First-principles data

We ran LDA on Ti4PtZn (C2/m) (on the lattice of Zr4PtZn) and found that its D(E) averaged from about 0.2 eV below to about 0.2 eV above E_F is 0.976 states/eV per atom.

We ran PBEsol on WTaCSi (R3m) (lattice parameters set to TaNbCSi values) and found that its D(E) averaged from about 0.2 eV below to about 0.2 eV above E_F is 0.721 states/eV per atom and its average electron speed at the Fermi level is 4.099 10⁵ m/s.

We ran SCAN on ordered Sn0.25Ge0.75 (P63mc) (uniaxial strain ε = -3% along [0001]) and found that its D(E) averaged from about 0.2 eV below to about 0.2 eV above E_F is 0.046 states/eV per atom.

We ran PW91 on BiIn3 (Fm-3m) (lattice parameters set to Li3Bi values) (remark: doubtful) and found that its D(E) averaged from about 0.2 eV below to about 0.2 eV above E_F is 0.510 states/eV per atom and its average electron speed at the Fermi level is 11.10 10⁵ m/s.

When ScInAsI (P-6m2) is calculated with LDA, the D(E) averaged from about 0.2 eV below to about 0.2 eV above E_F is 0.410 states/eV per atom.

We ran LDA on NbTaC (P3m1) ((0001)-plane biaxial strain: -1.5%) and found that its D(E) averaged from about 0.2 eV below to about 0.2 eV above E_F is 0.308 states/eV per atom, its strain-induced change in total energy is 10.45 meV per atom and its mean in-plane stress σ_∥ (positive = tensile) is -8.860 GPa.

When TiMgH3 (Cmcm) is calculated with PW91, the D(E) averaged from about 0.2 eV below to about 0.2 eV above E_F is 0.334 states/eV per atom.

We ran revPBE+D3(BJ) on PbInS2 (P4/mmm) and found that its D(E) averaged from about 0.2 eV below to about 0.2 eV above E_F is 0.291 states/eV per atom and its average electron speed at the Fermi level is 6.263 10⁵ m/s.

We ran PBEsol on orthorhombic PtSi and found that its D(E) averaged from about 0.2 eV below to about 0.2 eV above E_F is 0.244 states/eV per atom.

When TiSiGe (F222) is calculated with PBEsol, the D(E) averaged from about 0.2 eV below to about 0.2 eV above E_F is 0.365 states/eV per atom.

We ran PBEsol on PbCoMn (F-43m) (lattice parameters set to MnCoSb values) and found that its D(E) averaged from about 0.2 eV below to about 0.2 eV above E_F is 0.844 states/eV per atom, its average electron speed at the Fermi level is 2.952 10⁵ m/s, its spin polarization around the Fermi energy is -57.44 % and its maximum spin magnetic moment on a single atom is 3.197 μB.

We ran WC on TiNbN2 (P4/mmm) (-0.8% biaxial strain in the (001) plane) and found that its D(E) averaged from about 0.2 eV below to about 0.2 eV above E_F is 0.456 states/eV per atom, its average electron speed at the Fermi level is 7.895 10⁵ m/s, its strain-induced change in total energy is 3.066 meV per atom and its mean in-plane stress σ_∥ (positive = tensile) is -5.916 GPa.

We ran SCAN on VTiO4 (Cmmm) and found that its D(E) averaged from about 0.2 eV below to about 0.2 eV above E_F is 0.447 states/eV per atom, its spin polarization around the Fermi energy is 100 % and its maximum spin magnetic moment on a single atom is 1.012 μB.

We ran r²SCAN+D4 on Al4Sr (I4/mmm) ((110)-plane biaxial strain: +1.5%) and found that its D(E) averaged from about 0.2 eV below to about 0.2 eV above E_F is 0.247 states/eV per atom.

When ScGdTe2 (R-3m) (uniaxial strain ε = +0.8% along [1-100]) is calculated with PBE (remark: doubtful), the D(E) averaged from about 0.2 eV below to about 0.2 eV above E_F is 1.010 states/eV per atom and the spin polarization around the Fermi energy is -44.37 %.

When ordered Ga0.6Al0.4P0.6Sb0.4 (R3m) (lattice parameters set to Ga3Al2As3Sb2 values) is calculated with PBEsol (remark: doubtful), the D(E) averaged from about 0.2 eV below to about 0.2 eV above E_F is 0.035 states/eV per atom.

When Al3Ag2Ni (P4/mmm) ((001)-plane biaxial strain: -1.5%) is calculated with PBE, the D(E) averaged from about 0.2 eV below to about 0.2 eV above E_F is 0.318 states/eV per atom, the strain-induced change in total energy is 1.112 meV per atom and the mean in-plane stress σ_∥ (positive = tensile) is -0.850 GPa.

Measurements on FeGe (P6/mmm) find an ordered moment of 1.5 μB (B35-type hexagonal kagome (CoSn type), single crystal, for Fe, neutron scattering). We ran PBEsol on hexagonal FeGe and found that its D(E) averaged from about 0.2 eV below to about 0.2 eV above E_F is 0.784 states/eV per atom, its spin polarization around the Fermi energy is -57.26 % and its maximum spin magnetic moment on a single atom is 1.305 μB.

We ran r²SCAN on Fe2Co7Pt (P3m1) and found that its D(E) averaged from about 0.2 eV below to about 0.2 eV above E_F is 0.828 states/eV per atom, its spin polarization around the Fermi energy is -67.79 % and its maximum spin magnetic moment on a single atom is 2.829 μB.

We ran PBE on NiCoGeSi (P4mm) (remark: doubtful) and found that its D(E) averaged from about 0.2 eV below to about 0.2 eV above E_F is 0.464 states/eV per atom.

We ran PBEsol on Ta2NbW3 (Cmmm) and found that its D(E) averaged from about 0.2 eV below to about 0.2 eV above E_F is 0.704 states/eV per atom.

We ran LDA on ordered HfSe1.5Te0.5 (P3m1) (lattice parameters set to Pt2Se3Te values) and found that its D(E) averaged from about 0.2 eV below to about 0.2 eV above E_F is 0.256 states/eV per atom.

When WGeSi (Cmcm) (uniaxial strain ε = -0.8% along [100]) is calculated with SCAN, the D(E) averaged from about 0.2 eV below to about 0.2 eV above E_F is 0.092 states/eV per atom, the strain-induced change in total energy is 1.279 meV per atom and the σ_uniaxial (tensile > 0) is -3.544 GPa.

When Pd is calculated with LDA, the D(E) averaged from about 0.2 eV below to about 0.2 eV above E_F is 2.061 states/eV per atom and the average electron speed at the Fermi level is 3.061 10⁵ m/s.